First-principles data

Formula; Symmetry; System; Functional; Total magnetic moment per atom [μ_B/atom]; measured
K3CrF7; P4/mbm; +3% uniaxial strain along [100]; DFT (PBE); 0.2; -
Fe3Co3Pd2Ni4; Cm; +1.2% uniaxial strain along [100]; DFT (PBEsol); 1.3; -
Fe3Sn; P63/mmc; spins ferromagnetic; DFT-LDA; 1.6; Fe3Sn (P63/mmc): net moment = 1.7 μB/atom (at 2 K, by SQUID magnetometry, on a single crystal)
Mn3Co6Al2Sb; P-3m1; -; DFT (PBE); 1.2; -
NiFe; #166; -; DFT (PBE); 1.5; Fe0.5Ni0.5 (alloy, Fm-3m): saturation moment per atom = 1.65 μB (magnetisation)
H2NiO2; P-3m1; -; B3LYP; 0.4; -
NaLi2V6O12; #147; -; r2SCAN meta-GGA; 0.4; -
FeCo3; #47; +2% uniaxial strain along [010], other dimensions held; DFT (PBEsol); 1.8; -
Mo2ReS6; #156; -; DFT (PBEsol); 0.0; -
CdMnTe2; #65; -2% biaxial strain in the (100) plane; DFT (PBE); 0.0; -
TiTaO4; P-421m; -1.5% biaxial strain in the (001) plane; DFT-LDA; 0.2; -
HfTi2VO8; P2; +1.6% biaxial strain in the (010) plane; r2SCAN meta-GGA; 0.1; -